Calculated properties

Na2H4Te2O7 in P-1 was studied in r2SCAN, where its volume per atom equals 13.0 Å3/atom.
FePd<sub>4</sub>Au in Pmmm, orthorhombic was studied in r2SCAN, where its volume per atom equals 15.0 Å3/atom.
Ca3AuIn3Ge2 in P-62m was studied in r2SCAN, where its volume per atom equals 23.5 Å3/atom.
Within r²SCAN+rVV10, La<sub>8</sub>AsTe<sub>4</sub>S<sub>3</sub> in R-3m, rhombohedral is found to have a volume per atom of 29.9 Å3/atom.
Ca7Mg2N6 in C2/m was studied in r2SCAN, where its volume per atom equals 16.2 Å3/atom.
Within r2SCAN, LiRaGaF<sub>6</sub> in P312, trigonal is found to have a volume per atom of 15.1 Å3/atom.
Within r²SCAN+rVV10, Tl2Sc2TeS6 in C2/m is found to have a volume per atom of 25.2 Å3/atom.
Within r2SCAN, LiTi<sub>3</sub>Nb(PO<sub>4</sub>)<sub>6</sub> in R3, rhombohedral is found to have a volume per atom of 13.1 Å3/atom.
YbHfP<sub>2</sub> in R-3m, rhombohedral was studied in r2SCAN, where its volume per atom equals 19.8 Å3/atom.
Within r2SCAN, Ca<sub>2</sub>Ir<sub>3</sub>PtGa<sub>4</sub> in P-4m2, tetragonal is found to have a volume per atom of 18.2 Å3/atom.
MgFe<sub>3</sub>P<sub>2</sub> in C2/m, monoclinic was studied in r2SCAN, where its volume per atom equals 13.0 Å3/atom.
Within r²SCAN+rVV10, AuIn5Se8 in F-43m is found to have a volume per atom of 26.0 Å3/atom.
Within r2SCAN, Ti<sub>3</sub>Ni<sub>4</sub>Sb<sub>4</sub> in I-42m, tetragonal is found to have a volume per atom of 18.2 Å3/atom.
MgGa in I4<sub>1</sub>/a, tetragonal was studied in r2SCAN, where its volume per atom equals 19.0 Å3/atom. As measured, it has a volume of 19.16 Å³/atom (diffraction).
CuCr<sub>2</sub>S<sub>4</sub> in Pnma, orthorhombic was studied in r2SCAN, where its volume per atom equals 16.9 Å3/atom. Experimentally, CuCr2S4 (Fd-3m) has a volume of 16.86 Å³/atom (diffraction).
Within r²SCAN+rVV10, Cu(NH3)5F2·NH3 in P21 is found to have a volume per atom of 7.3 Å3/atom.